Simulation summary

hybrid DFT (HSE06) run on Ga2Al5P4As3 [R3m], N_{P} center (site 3 of 4), 1/16 substitution finished: theoretical widest gap near the Fermi level = 1.119 eV, theoretical gap between filled and empty levels = 1.119 eV
CAM-B3LYP run on PtN2O2 [R-3m] finished: theoretical widest gap near the Fermi level = 6.576 eV, theoretical gap between filled and empty levels = 6.576 eV
r2SCANh run on bismuth oxytelluride (Bi2O2Te) [I4/mmm] finished: theoretical widest gap near the Fermi level = 0.493 eV, theoretical gap between filled and empty levels = 0.493 eV
HSE06+D3(BJ) run on ZrSn4S2Se8 [P3m1], V_{Se}[0] center (site 5 of 8), 45-site supercell finished: theoretical widest gap near the Fermi level = 0.859 eV, theoretical gap between filled and empty levels = 0.859 eV
hybrid DFT (HSE06) run on Ga2Te3 [I41md] finished: theoretical widest gap near the Fermi level = 1.743 eV, theoretical gap between filled and empty levels = 1.743 eV; vs lab value: Ga2Te3 (sphalerite type, F-43m): band gap = 1.1 eV
ωB97X run on palladium(II) sulfide (PdS) [P42/mmc], Se_{S} center, 2.78% Se-doped (remark: doubtful) finished: theoretical widest gap near the Fermi level = 5.036 eV, theoretical gap between filled and empty levels = 5.036 eV; vs lab value: undoped PdS (P42/m): optical gap = 1.6 eV (at an unstated temperature)
HSE06+D3(BJ) run on BaH5O3Br [P4/nmm] finished: theoretical widest gap near the Fermi level = 6.323 eV, theoretical gap between filled and empty levels = 6.323 eV
hybrid DFT (HSE06) run on Cd4GeSiO8 [P2/m], neutral Ge interstitial, 28-atom cell finished: theoretical widest gap near the Fermi level = 1.469 eV, theoretical gap between filled and empty levels = 0.508 eV
TPSS run on Al4P2AsSb [P3m1], P_{i}[0] center, 72-site supercell (remark: doubtful: a missing or small moment may come from starting with too little spin, or none) finished: theoretical widest gap near the Fermi level = 0.240 eV, theoretical gap between filled and empty levels = 0.000 eV
PBE0 run on In8PAs6Sb [Cm] (remark: doubtful) finished: theoretical widest gap near the Fermi level = 0.753 eV, theoretical gap between filled and empty levels = 0.753 eV
DFT (r2SCAN) run on Ba3MoO6 [C2/m], Sr_{Ba} center (6-fold site), 1/12 substitution finished: theoretical widest gap near the Fermi level = 2.395 eV, theoretical gap between filled and empty levels = 2.395 eV
r2SCAN+rVV10 run on orthorhombic mercury oxide, Se_{O} center, 1/16 substitution finished: theoretical widest gap near the Fermi level = 1.294 eV, theoretical gap between filled and empty levels = 1.294 eV; vs lab value: undoped HgO (Pnma): band gap = 1.9 eV (powder)
evGW0@PBEsol run on In2Ga5P2As5 [P1], Al_{In} center (next to 4 As), 1/4 substitution finished: theoretical widest gap near the Fermi level = 1.454 eV, theoretical gap between filled and empty levels = 1.454 eV
AM05 run on alpha-tin(II) sulfide [Pnma] finished: theoretical widest gap near the Fermi level = 0.958 eV, theoretical gap between filled and empty levels = 0.958 eV; vs lab value: band gap = 1.1 eV (herzenbergite, indirect)
r2SCAN0 run on TeAs2 [P-3m1], V_{As}[0] center (site 1 of 3), 63-site supercell (remark: doubtful) finished: theoretical widest gap near the Fermi level = 0.642 eV, theoretical gap between filled and empty levels = 0.642 eV, net spin moment of the cell = 1 μB
mBJ run on rock salt magnesium selenide [Fm-3m] finished: theoretical widest gap near the Fermi level = 2.774 eV, theoretical gap between filled and empty levels = 2.774 eV; vs lab value: MgSe (zinc blende, F-43m): band gap = 4.05 eV (300 K)
DD-r2SCANH run on In3Ga4AlAs8 [Amm2] finished: theoretical widest gap near the Fermi level = 0.979 eV, theoretical gap between filled and empty levels = 0.979 eV
r2SCANh run on In2Ga5As6Sb [Cm] finished: theoretical widest gap near the Fermi level = 0.419 eV, theoretical gap between filled and empty levels = 0.419 eV
SCAN run on Tl2PdClBr3 [Amm2], Cl_{Tl}[0] center, 28-site supercell finished: theoretical widest gap near the Fermi level = 0.788 eV, theoretical gap between filled and empty levels = 0.788 eV
BEEF-vdW run on Cu2NiSnO4 [P2/m], Zn_{Cu} center (site 1 of 2), 1/8 substitution (remark: doubtful: the moment doesn't fit the electron count, so bands are partly filled on this k-mesh) finished: theoretical widest gap near the Fermi level = 0.238 eV, theoretical gap between filled and empty levels = 0.000 eV
LAK run on reidite (zirconium orthosilicate) finished: theoretical widest gap near the Fermi level = 4.899 eV, theoretical gap between filled and empty levels = 4.899 eV; vs lab value: ZrSiO4 (I41/amd): band gap = 7.1 eV (estimate from synchrotron-excited luminescence spectra)
hybrid DFT (HSE06) run on Al2PSb [R3m] finished: theoretical widest gap near the Fermi level = 1.054 eV, theoretical gap between filled and empty levels = 1.054 eV
hybrid DFT (HSE06) run on zinc aluminum selenide (ZnAl2Se4) [I41/amd], P_{Se} center, 1/32 substitution finished: theoretical widest gap near the Fermi level = 2.214 eV, theoretical gap between filled and empty levels = 0.000 eV; vs lab value: undoped ZnAl2Se4 (I-4): band gap = 3.52 eV (13 K, optical energy gap)
HSEsol+SOC run on Ge2Si [Pmm2] finished: theoretical widest gap near the Fermi level = 0.725 eV, theoretical gap between filled and empty levels = 0.725 eV